First-principles data

DFT-LDA gives Cu<sub>3</sub>NS<sub>4</sub> [I-42m] a density of electronic states g(E) within roughly 0.2 eV on either side of the Fermi level of 0.328 states/eV per atom. DFT-LDA gives CuNiF<sub>6</sub> [R-3] a density of electronic states g(E) within roughly 0.2 eV on either side of the Fermi level of 0.531 states/eV per atom, a spin polarization around the Fermi energy of -92.65 % and a largest on-site spin moment of 0.626 μB. r²SCAN-L gives NiCaO<sub>2</sub> [P4/mmm] a density of electronic states g(E) within roughly 0.2 eV on either side of the Fermi level of 0.523 states/eV per atom, a ⟨v<sub>F</sub>⟩ of 2.220 10⁵ m/s, a spin polarization around the Fermi energy of -51.87 % and a largest on-site spin moment of 0.192 μB. PBEsol+SOC predicts that Cu<sub>4</sub>Ti<sub>3</sub> [I4/mmm] (biaxial ε<sub>∥</sub> = -2.4%, (001) plane) has a density of electronic states g(E) within roughly 0.2 eV on either side of the Fermi level of 0.527 states/eV per atom, a largest on-site spin moment of 0.308 μB and a largest absolute orbital contribution to an atom's magnetic moment of 0.003 μB. Experimentally, unstrained Cu4Ti3 (I4/mmm) has an ordered moment of 0.17 μB (single crystal, for Ti, 5 K, single-crystal neutron diffraction). GGA-PBEsol predicts that Al<sub>3</sub>CuRu<sub>2</sub> [P4/mmm] has a density of electronic states g(E) within roughly 0.2 eV on either side of the Fermi level of 0.354 states/eV per atom, a Voigt–Reuss–Hill shear modulus of 107.1 GPa, a VRH Young's modulus of 268.7 GPa, a C11 of 312.3 GPa, a C12 of 121.2 GPa and a C13 of 115.0 GPa. r²SCAN+rVV10 gives SnHfReS6 [P3m1] a density of electronic states g(E) within roughly 0.2 eV on either side of the Fermi level of 0.148 states/eV per atom, a spin polarization around the Fermi energy of 2.63 % and a largest on-site spin moment of 2.529 μB. r²SCAN gives Sn<sub>2</sub>Mn [I4/mcm] (biaxial ε<sub>∥</sub> = -1.2%, (110) plane) a density of electronic states g(E) within roughly 0.2 eV on either side of the Fermi level of 0.646 states/eV per atom, a spin polarization around the Fermi energy of -37.60 %, a largest on-site spin moment of 3.628 μB, an E(ε) − E(0) of 2.305 meV atom⁻¹ and a mean biaxial stress (tension positive) of -1.205 GPa. Experimentally, unstrained Sn2Mn (I4/mcm) has an ordered moment of 2.33 μB (for Mn). HSE gives Co2CuAl3 [P4/mmm] (-0.75% biaxial strain in the (100) plane) a density of electronic states g(E) within roughly 0.2 eV on either side of the Fermi level of 0.258 states/eV per atom, an E(ε) − E(0) of 1.174 meV atom⁻¹ and a mean biaxial stress (tension positive) of -2.127 GPa.